We ran HSE06 hybrid DFT on SrZrN2 (strontium zirconium nitride) in P4/nmm, no. 129 and found that its calculated smallest direct gap is 2.311 eV.

We ran DFT (PBEsol) on chalcopyrite CuGaSe2 (-1.6% [100] uniaxial strain) and found that its calculated smallest direct gap is 0.146 eV. As measured, unstrained CuGaSe2 (chalcopyrite, I-42d) has a band gap of 1.71 eV.

We ran HSE06 hybrid DFT on Rb2ZrCl2I4 in C2/m, no. 12 and found that its calculated smallest direct gap is 2.988 eV.

We ran DFT (PBEsol) on zincblende GaN (pressure: 3 GPa) and found that its calculated smallest direct gap is 1.826 eV. In the lab, GaN (cubic, F-43m) at ambient pressure shows a band gap of 3.3 eV.

We ran mBJ on BaSrCdAs2 (barium strontium cadmium arsenide) in Cmc21, no. 36 (-3% equibiaxial strain in (001), other strain components zero) and found that its calculated smallest direct gap is 1.401 eV.

When GeS in P3m1, no. 156 (+2% (0001) biaxial strain) is calculated with HSE06 hybrid DFT, the calculated smallest direct gap is 2.022 eV. In the lab, unstrained GeS (Pnma) shows a smallest direct gap of 1.7 eV (single crystal, 20 K, photoreflectance).

When In4GaNAs4 in I-4, no. 82 is calculated with LAK, the calculated smallest direct gap is 0.431 eV.

When CsLiSe (cesium lithium selenide) in P42/mmc, no. 131 is calculated with mBEEF, the calculated smallest direct gap is 1.942 eV.